Calculated properties

Within r2SCAN+D4, Cu$_{3}$TaSe$_{3}$S in R3m is found to have a magnetization M of 0.00 μB/atom.
Within DFT (r2SCAN), HfWSi(001) in Pnma is found to have a work function Φ of 4.35 eV.
Co$_{3}$GaAl$_{3}$ in R$\bar{3}$m was studied in r2SCAN+DMFT at 600 K with a fixed double counting, where its T$_{vis}$ of a 10 nm metal film from DMFT equals 45 %, its paramagnetic gap from the DMFT optics calculation equals 0.0 eV, its ∫σ$_{DMFT}$(ω)dω/∫σ$_{band}$(ω)dω for ħω below 0.5 eV equals 99 %, its optical absorption coefficient α at λ = 5000 nm (DMFT) equals 35.5 per μm, its DMFT-calculated reflectivity R at λ = 5000 nm equals 89 % and its flat-surface solar absorptivity calculated by DMFT equals 44.3 %.
Within DFT (r2SCAN), rock-salt ThC is found to have a r2SCAN plasma frequency of 3.42 eV, a r2SCAN square-wire resistivity ρ (w = 8 nm, T = 300 K) of 74.7 μΩ-cm, a ρ$_{ph}$(77 K) from Ziman's formula with r2SCAN of 5.98 μΩ-cm, a Drude relaxation time at room temperature (r2SCAN) of 7.9 fs, a phonon-limited temperature coefficient of resistivity α (300 K) of 0.393 % per K and a ratio of the largest to the smallest principal resistivity calculated with r2SCAN of 1.00.
Within r2SCAN+rVV10, the (130) surface of Ag3Te2S in Cmcm is found to have a γ$_{surf}$ of 0.35 J/m².
Within DFT (r2SCAN), Y3AlC in Pm-3m is found to have a ⟨σ$_{abs}$⟩/V over the 400–700 nm band for a small sphere in H₂O of 12.0 μm² per μm³.
NaGdCu6O8 in Pm-3 (element: Cu) was studied in harmonic phonons (r2SCAN+U, with PBEsol+U's Born charges), where its RMS displacement of Cu along one axis at 0 K (r2SCAN+U) equals 0.0387 Å and its RMS displacement of Cu along one axis at 298 K (r2SCAN+U) equals 0.07 Å.
Within r2SCAN, Reuss's bound at 300 K, Ga2Ti2O7 in P-1 is found to have a bulk modulus in the Reuss approximation at room temperature from the r2SCAN meta-GGA of 196.5 GPa.
AcAlO$_{3}$ in Pm$\bar{3}$m was studied in hybrid DFT (HSE06), where its E$_{form}$ equals -3.41 eV per atom.
Within hybrid DFT (HSE06), Ca$_{2}$InSbN$_{4}$ in Pmn2$_{1}$ is found to have a V/N of 16.5 Å³/atom.
Cd4Ge2O7(O3) in Imm2 was studied in DFT (r2SCAN), where its κ$_{L}$ along the highest-κ direction at room temperature (r2SCAN, BTE) equals 1.22 W/m·K.
Within r2SCANh, In5P3Te3 in Pmm2 is found to have a calculated electronic band gap of 0.43 eV.
AsSe$_{2}$ in C2 was studied in r2SCAN+D4, where its shear elastic modulus equals 9 GPa and its E equals 22 GPa.
Within DFT (r2SCAN), GaCrO$_{3}$ in C2/c is found to have a maximum local magnetic moment of 2.42 μB, a spontaneous magnetization of 0.00 T and an energy by which FM order is favored over the best competing order of -11 meV per magnetic atom.
tetragonal YOF in P4/nmm was studied in DFT (r2SCAN), where its K$_{0}$ equals 136 GPa.
Zn3N2 in Ia-3 was studied in DFT (r2SCAN), where its κ$_{L}$ along the highest-κ direction at room temperature (r2SCAN, BTE) equals 2.93 W/m·K.
Within DFT (r2SCAN), Tl$_{3}$VO$_{4}$ in Imm2 is found to have a calculated electronic band gap of 2.81 eV.
Within Boltzmann equation in the hybrid HSE06, InAlN$_{2}$ in I$\bar{4}$2d (temperature: 300) is found to have a directionally averaged HSE06 κ$_{L}$ at room temperature of 58.8 W/m·K, a lattice contribution to the thermal conductivity at room temperature, minimized over direction (Boltzmann equation, HSE06 hybrid functional) of 54.48 W/m·K, a κ$_{L}$,max/κ$_{L}$,min at room temperature (HSE06, BTE) of 1.12, an average phonon linewidth-to-frequency ratio at room temperature from the Boltzmann transport equation with HSE06 of 0.36 % and a κ$_{C}$/(κ$_{P}$ + κ$_{C}$) at room temperature (phonon BTE, HSE06) of 0.29 %.
Within r2SCAN+U with independent particles and r2SCAN+U's gap, Cu$_{2}$CoSiO$_{5}$ in C2/m is found to have a difference in optical absorption threshold between polarizations of 0.31 eV, an independent-particle electronic dielectric constant of 3.98, an absorption coefficient at 589 nm of 1.64 per μm and a photovoltaic efficiency limit for an absorber thickness of 30 nm of 5.55 %.
Within r2SCAN+U, YAgCr$_{2}$O$_{8}$ in I$\bar{4}$m2 is found to have a shear elastic modulus of 29 GPa and an E of 79 GPa.
Within Eliashberg theory (on r2SCAN's linear response, with PBEsol's spin-orbit correction), WRu$_{3}$ in P6$_{3}$/mmc is found to have a coherence length ξ of the defect-free superconductor from r2SCAN, with any correction for spin-orbit interaction of 26 nm, a λ⟨ω²⟩ (r2SCAN, with any SOC correction) of 341 meV² and an ω$_{ln}$ of 17.7 meV.
LiGe$_{2}$Te$_{3}$ in C2/m was studied in r2SCAN+rVV10, where its magnetization M equals 0.00 μB/atom.
perovskite RbMnF$_{3}$ in Pm$\bar{3}$m was studied in r2SCAN+rVV10, where its maximum local magnetic moment equals 4.20 μB, its spontaneous magnetization equals 0.00 T and its energy by which FM order is favored over the best competing order equals -49 meV per magnetic atom.
Cs$_{5}$Bi$_{2}$(01$\bar{1}$5) in R$\bar{3}$m was studied in DFT (r2SCAN), where its γ$_{surf}$ equals 0.20 J/m².
Within DFT (r2SCAN), low-temperature Li$_{3}$AsO$_{4}$ is found to have a phononic thermal conductivity κ$_{ph}$ parallel to the crystallographic a axis at room temperature from the BTE at the r2SCAN level of 15.48 W/m·K, a lattice thermal conductivity along the b axis at room temperature (BTE, r2SCAN) of 12.23 W/m·K, a κ$_{L}$ along c at room temperature (r2SCAN-BTE) of 19.02 W/m·K, a r2SCAN BTE mean free path Λ$_{50}$ at 50% thermal conductivity accumulation at room temperature of 48.0 nm, a κ$_{L}$ (avg., isotopically pure, 300 K, r2SCAN-BTE) of 15.76 W/m·K and a four-phonon contribution to the total scattering rate of heat-carrying phonons at room temperature (BTE, r2SCAN) of 4.5 %.
Mg$_{2}$GeSiN$_{4}$ in Pc was studied in G0W0 from r2SCAN (with r2SCAN's spin-orbit coupling added), where its calculated min. direct gap (G0W0, incl. SOC) equals 5.70 eV and its calculated offset of the smallest direct gap above the band gap in G0W0 with SOC equals 0.21 eV.
Within hybrid DFT (HSE06), LaGaTe$_{2}$ in P2$_{1}$/m is found to have a V/N of 29.6 Å³/atom.
CuHg$_{2}$AlSe$_{4}$ in I$\bar{4}$ (temperature: 300, mass of: Hg, mass: 112.4) was studied in Boltzmann equation in the hybrid HSE06, with Hg's mass set to 112.4, where its average κ$_{L}$ at room temperature (HSE06 BTE, one element's mass modified) equals 1.51 W/m·K, its largest eigenvalue of the κ$_{l}$ tensor at room temperature (Peierls–Boltzmann equation, HSE06, mass of one species rescaled) equals 1.51 W/m·K, its phonon thermal conductivity κ$_{ph}$ in the lowest-κ direction at room temperature, from the Boltzmann equation with the HSE06 hybrid functional and a modified mass for one element equals 1.49 W/m·K, its phonon thermal conductivity anisotropy (highest/lowest direction) at room temperature from the Boltzmann equation in HSE06, with mass substitution on one element equals 1.02, its directionally averaged lattice thermal conductivity of the isotopically pure crystal at room temperature from the Boltzmann transport equation using HSE06, with an altered atomic mass for one element equals 1.51 W/m·K and its average fractional linewidth Γ/ω at room temperature from the HSE06 phonon BTE with a fictitious mass for one atomic species equals 4.75 %.
Li$_{2}$ZnSi in P6$_{3}$/mmc was studied in DFT (r2SCAN), where its E$_{form}$ equals -0.32 eV per atom.
Zr$_{2}$Ni$_{2}$In in P4/mbm was studied in DFT (r2SCAN), where its current spin polarization P (majority minus minority) equals 0.00 %, its lowest Drude plasma frequency in any crystal direction equals 2.37 eV, its largest principal value of the plasma frequency tensor equals 4.98 eV, its resistivity–mean free path product equals 16.1 10⁻¹⁶ Ω m², its resistivity–mean free path product along the most favorable axis equals 8.3 10⁻¹⁶ Ω m² and its (ρλ)_max (worst axis) equals 30.4 10⁻¹⁶ Ω m².
Within Boltzmann equation in the hybrid HSE06, Y$_{3}$AuO in Pnma (temperature: 300) is found to have an average phonon linewidth-to-frequency ratio at room temperature from the Boltzmann transport equation with HSE06 of 1.75 % and a κ$_{C}$/(κ$_{P}$ + κ$_{C}$) at room temperature (phonon BTE, HSE06) of 7.31 %.
CsCl-type CsAu (compare: structure) was studied in RPBE, where its V$_{RPBE}$ equals 49.19 Å³/atom and its formation energy computed using the RPBE functional equals -0.406 eV per atom. Measurements on it find a volume of 38.71 Å³/atom (diffraction).